First-principles data

Q: What does DFT-r2SCAN give for LiMgHfNbO6 (space group R3)?
A: The theoretical density is 6.00 g/cm3, the decomposition energy ΔEd (compound minus competing phases) is 38 meV per atom and the cohesive energy Ec is 6.42 eV per atom.

Task: estimate the DFT-r2SCAN result for hexagonal InLa3NiS7 (space group P6_3).
Answer: average volume per atom 24.0 Å3/atom
Measurements on it find a volume of 23.34 Å³/atom (173 K, diffraction).

Task: estimate the DFT-r2SCAN result for an orthorhombic CoMn3Sc2(112) slab (space group Cmcm).
Answer: E_surf 1.79 J m⁻²

Task: estimate the DFT-r2SCAN result for triclinic Ca5P4V (space group P1).
Answer: calculated energy band gap 0.47 eV